{"compound": "ScNbPd6", "space_group": "P4/mmm", "system": "neutral Nb-on-Sc antisite, 32-atom cell, from the pure elements", "method": "AM05", "remark": "doubtful: it includes the strain energy of another functional's geometry", "energy of formation [eV]": 2.8}
{"compound": "ScIn2AlN4", "space_group": "Amm2", "system": "neutral In vacancy, 32-atom cell, from the pure elements", "method": "MS0", "remark": "doubtful: it includes the strain energy of another functional's geometry", "energy of formation [eV]": 5.1}
{"compound": "Ti2CuAl3", "space_group": "P6_3/mmc", "method": "PET-OMat-S (machine-learned potential)", "lowest zone-center optical phonon frequency (negative if imaginary) [cm-1]": 105.8}
{"compound": "Sn2Pt2S5Se3", "space_group": "P3m1", "system": "Al_{Pt} (next to 6 S), substitution level 1/6", "method": "r2SCAN+D3(BJ)", "lattice constant a [Å]": 3.660, "lattice parameter c [Å]": 22.24, "doped-site bond distance d_avg, averaged over the 6 nearest neighbours [Å]": 2.454, "change in average atomic volume [%]": -0.777}
{"compound": "Nb4AuSiC2", "space_group": "P-6m2", "system": "neutral Va_{Si}, 32-atom simulation cell", "method": "HSE06", "electronic density of states near the Fermi level (within about 0.4 eV) [states/eV per atom]": 0.373}
{"compound": "ordered Hf0.8Zr0.2Fe(101) surface", "space_group": "P4/mmm", "system": "9.1 Å thick", "method": "PBEsol", "specific surface energy [J m-2]": 2.9}
{"compound": "scheelite-type CaMoO4(101) surface", "system": "14.2 Å thick", "method": "HISS", "calculated minimum direct band gap [eV]": 5.949, "observed": "bulk CaMoO4 (I41/a): band gap 3.87 eV (powder, optical band gap)"}
{"compound": "Au4Ag5In", "system": "(100) film, about 7 Å thick (on the ordered crystal's own axes), with Cu for the outermost Ag", "method": "TM", "remark": "doubtful", "electronic density of states near the Fermi level (within about 0.2 eV) [states/eV per atom]": 0.294}
{"compound": "Ti4ZnN3", "space_group": "P6_3/mmc", "system": "C_{N} (site 2 of 2), C doping level: 16.7%", "method": "HSE06", "electronic density of states near the Fermi level (within about 0.4 eV) [states/eV per atom]": 0.366}
{"compound": "Y2AgGa9", "space_group": "P4/mmm", "system": "neutral Va_{Y}, 24-atom simulation cell", "method": "rMS-RPBEl", "electronic density of states near the Fermi level (within about 0.4 eV) [states/eV per atom]": 0.367}
{"compound": "Pt2BiSe3", "space_group": "R-3m", "method": "r2SCAN", "electronic density of states near the Fermi level (within about 0.4 eV) [states/eV per atom]": 0.427}
{"compound": "Sc8C3O", "space_group": "R-3m", "system": "Mo_{Sc} (next to 3 C), substitution level 1/16", "method": "HISS", "electronic density of states near the Fermi level (within about 0.4 eV) [states/eV per atom]": 0.425}
{"compound": "LaAg5", "space_group": "F-43m", "system": "neutral N interstitial, 24-atom cell", "method": "r2SCAN+D4", "electronic density of states near the Fermi level (within about 0.4 eV) [states/eV per atom]": 0.433}
{"compound": "YB2C(010) surface", "space_group": "Pbam", "system": "3.4 Å thick", "method": "PET-OMat-S (machine-learned potential)", "specific surface energy [J m-2]": 2.3}
{"compound": "MgZr3Pt2PdAl2(110) surface", "space_group": "Amm2", "system": "3.5 Å thick", "method": "PET-OMAD-S (machine-learned potential)", "specific surface energy [J m-2]": 1.8}
{"compound": "ordered Mg0.5Hg0.5S(010) surface", "space_group": "Cm", "system": "5.7 Å thick", "method": "WC", "electron affinity (EA) [eV]": 3.2}
{"compound": "In4AlP3As2", "space_group": "Cm", "system": "Se substituting for As, 1 in 6", "method": "r2SCAN", "energy of substitution [eV]": 0.5}
{"compound": "MgAg2SiS4", "space_group": "Fmm2", "method": "PBEsol", "volume [A^3/atom]": 21}
{"compound": "Cd4HgS3Te2", "space_group": "Cm", "system": "neutral Hg_{Te} (next to 3 Cd and 1 Hg), 30-atom simulation cell", "method": "HSE06", "calculated largest gap near E_F [eV]": 1.138, "calculated E_gap (HOMO-LUMO) [eV]": 1.138}
{"compound": "Y6Al2C(111) surface", "space_group": "Fm-3m", "system": "5.5 Å thick", "method": "r2SCAN+SOC", "remark": "doubtful: it includes the strain energy of another functional's geometry", "specific surface energy [J m-2]": 1.1}
{"compound": "yttrium aluminum garnet (Y3Al5O12)", "system": "Zr_{Y}, substitution level 1/12", "method": "HSE06", "energy of substitution [eV]": 2.2}
{"compound": "YIn6", "system": "(100) film, ca. 10 Å thick, outermost indium exchanged for zinc", "method": "HSE06", "calculated band gap [eV]": 0.0}
{"compound": "Sr5Ca2", "space_group": "C2/m", "system": "neutral O interstitial, 28-atom cell, Ca-rich", "method": "mBEEF", "remark": "doubtful: it includes the strain energy of another functional's geometry", "energy of formation [eV]": -5.5}
{"compound": "AgTeCl6", "space_group": "Fm-3m", "method": "PBEsol", "volume [A^3/atom]": 32}